DFT results

DFT (r2SCAN) gives Tl2Sn2H5Br in P4/mmm (at 1 GPa) (remark: doubtful) a density of states within about 0.2 eV of the Fermi level of 0.073 states/eV per atom.

DFT (r2SCAN) gives a nanosheet of WNbTe4 (both in-plane lattice constants changed by +1.5%) a density of states within about 0.2 eV of the Fermi level of 0.580 states/eV per atom, an energy relative to the unstrained cell of 4.045 meV/atom and a mean in-plane stress, positive in tension of 1.252 N/m.

rigid-ion Morse (force field) predicts that TiZrSr2O6 in #87 (under biaxial strain of -0.75% in the (001) plane) has a volume of 13.0 Å³/atom.

PBE+U gives cubic SrTiO3 in Pm-3m (+2.4% biaxial strain in the (001) plane) a volume of 12.9 Å³/atom. As measured, unstrained SrTiO3 (Pm-3m) has a volume of 11.91 Å³/atom (diffraction).